DFT results

The Se_S defect in a sheet of NbS2H (1 of 18 replaced) was studied in GGA-PBEsol (remark: doubtful), where its EA equals 4.29 eV.
The neutral V_Si defect (site 2 of 6) in ordered Ge0.5Si3Sn0.5C3 (space group Cm, #8) (28-atom host supercell) was studied in HSE06, where its D(E) averaged from about 0.4 eV below to about 0.4 eV above EF equals 0.007 states/eV per atom.
Within TM, a sheet of ScSb5Se6Te3 (space group Cm) (1 layer) (remark: doubtful) is found to have a valence band maximum below the vacuum level of 4.73 eV.
Within HSE06, TlNO2 (space group P3_121, #152) is found to have a lattice parameter a of 5.700 angstrom, a unit-cell parameter c of 7.520 angstrom, a mass density of 5.895 g/cm³, an average nearest-neighbor distance of 1.657 angstrom and a min. internuclear distance of 1.242 angstrom. In experiments on it, a = 5.549, c = 7.323 Å (neutron powder diffraction). In experiments on TlNO2 (CsCl type, Pm-3m), the density is 5.7 g/cm³ (single crystal, displacement in xylene).
A neutral Ga vacancy in Mg2AuGaSe4 (space group I-42m) (32-atom cell) was studied in HSE06 (remark: doubtful), where its calculated width of the largest electronic gap close to EF equals 1.550 eV and its total spin magnetic moment of the cell equals 2.994 μB.
Within r²SCAN, Mn2FeGe (space group F-43m, #216) is found to have a net magnetic moment μ of 2.03 Bohr magnetons per atom.
Within r²SCAN+D4, the (010) ordered Mg0.2Cd0.4Zn0.4S surface (space group Cm, #8) (thickness t = 5.9 Å) is found to have a calculated smallest valence-to-conduction band gap at the same k-point of 2.724 eV.
Within GGA-PBEsol, a (100) surface slab of BaPtGa3 (t ≈ 11 Å, outermost Ga atoms replaced with Al) is found to have a D(E) averaged from about 0.2 eV below to about 0.2 eV above EF of 0.641 states/eV per atom.
the (010) Sr2MgSb2 surface (space group Cmc2_1, #36) (thickness t = 8.8 Å) was studied in TASK, where its valence band maximum below the vacuum level equals 2.96 eV.
Within HSE06, the (10-11) In surface (space group P6_3/m, #176) (thickness t = 8.2 Å) is found to have a D(E) averaged from about 0.2 eV below to about 0.2 eV above EF of 0.327 states/eV per atom.
the (100) Cd4SnS5 surface (space group I4/mmm, #139) (thickness t = 7.7 Å) was studied in r²SCAN, where its surface energy per unit area equals 0.49 J/m^2.
The (100) surface of Mn2PAs (space group Pmn21) (9.7 Å film) was studied in r²SCAN (remark: doubtful: it includes the strain energy of another functional's geometry), where its surface energy per unit area equals 1.24 J/m^2.
Within r²SCAN, the (11-20) CoPt2Ni surface (space group R-3m, #166) (thickness t = 5.3 Å) is found to have a D(E) averaged from about 0.2 eV below to about 0.2 eV above EF of 0.764 states/eV per atom, a spin polarization P close to the Fermi level of -60.28 % and a largest single-site spin moment (m_max) of 2.222 μB.
Within r²SCAN, the neutral H_i defect in SrMg2Rh2 (space group I4/mmm, #139) (25-atom host supercell) is found to have a maximum host-atom displacement Δr_max of 0.099 angstrom.
Within HSE06, the neutral V_C defect in Y6C2N (space group C2/m, #12) (36-atom host supercell) (remark: doubtful: the average over energy may be far from the value at the Fermi level itself, and can even change the other way) is found to have a D(E) averaged from about 0.4 eV below to about 0.4 eV above EF of 0.549 states/eV per atom.
Within HISS, the (11-20) La2Pt3NiIn2 surface (space group P3m1, #156) (thickness t = 4.6 Å) is found to have a calculated bandgap energy of 0.00 eV.
AsPSe3 (space group C2/m, #12) was studied in rev-vdW-DF2 (remark: doubtful), where its reciprocal of the direction-averaged inverse hole effective mass equals 0.237 m_e.
Within r²SCAN+D3(BJ), the neutral V_Rh defect in a sheet of BiRhBr6 (32-atom host supercell) is found to have a calculated width of the largest electronic gap close to EF of 1.557 eV and a calculated E_LUMO − E_HOMO of 0.147 eV.
A sheet of MoVS4 (space group Cm) (2 layers) was studied in rVV10, where its D(E) averaged from about 0.2 eV below to about 0.2 eV above EF equals 0.569 states/eV per atom.
Within GGA-PBEsol, a neutral Mg interstitial in MgAuF5 (space group P-1) (28-atom cell, from the pure elements) is found to have a defect formation energy of -4.84 eV.
MnAuCuAl (space group F-43m, #216) was studied in PBEsol+DMFT, where its largest persistent d-electron local moment in the paramagnet equals 3.491 μB and its instantaneous d-shell moment (maximum over sites) equals 3.630 μB.
Within HSE06, the (110) VRh4Pt4 surface (space group I4/mmm, #139) (thickness t = 17.3 Å) (remark: doubtful: it includes the strain energy of another functional's geometry) is found to have a surface energy per unit area of 2.09 J/m^2.
Within WC, the (010) Sc3NiZn2 surface (space group Cmmm, #65) (thickness t = 6.9 Å) (remark: doubtful: it includes the strain energy of another functional's geometry) is found to have a surface energy per unit area of 1.53 J/m^2.
hexagonal InGaO3 was studied in rev-vdW-DF2, where its calculated width of the largest electronic gap close to EF equals 1.536 eV and its calculated E_LUMO − E_HOMO equals 1.536 eV. Measurements on InGaO3 (β-Ga2O3 type, C2/m) find a band gap of 3.3 eV (approximate).
Within r²SCAN, Zr2Ru3NiSi2Ge (space group Amm2, #38) is found to have a mean Ge–neighbor distance (9 nearest neighbors) of 2.603 angstrom.
Pd2Au5Hg2 (space group C2/m, #12) was studied in r²SCAN, where its E_form equals -0.05 eV atom⁻¹.
Within GGA-PBEsol, LaZrPd2 (space group P4/mmm, #123) (remark: without LO-TO splitting) is found to have a maximum zone-center phonon frequency (no LO-TO splitting) of 172 cm⁻¹.
The K_La defect (3-fold site) in La7Pt2Te2 (space group Imm2, #44) (1 of 21 replaced) was studied in r²SCAN, where its lattice parameter a equals 4.163 angstrom, its b-axis length equals 16.75 angstrom, its unit-cell parameter c equals 10.22 angstrom, its doped-site bond distance d_avg, averaged over the 3 nearest neighbours equals 3.444 angstrom and its relative change in volume per atom equals 0.830 %.
The (11-20) surface of SrRhF6 (space group R-3m) (3.6 Å film) was studied in HSE06, where its net magnetic moment μ equals 0.12 Bohr magnetons per atom.
Within DD-r²SCANH, the Se_S defect in ordered Cs1.5Rb0.5S (space group P-4m2, #115) (1 of 16 replaced) is found to have a calculated width of the largest electronic gap close to EF of 3.952 eV and a calculated E_LUMO − E_HOMO of 3.952 eV.
SrInBi2 (space group P4/mmm, #123) was studied in r²SCAN-L, where its D(E) averaged from about 0.4 eV below to about 0.4 eV above EF equals 0.480 states/eV per atom.
Within HSE06, the neutral H_i defect in Zr3Nb2N5 (space group C2/m, #12) (30 atoms per supercell, pure elements as reference) (remark: doubtful: it includes the strain energy of another functional's geometry) is found to have a defect formation energy of 1.31 eV.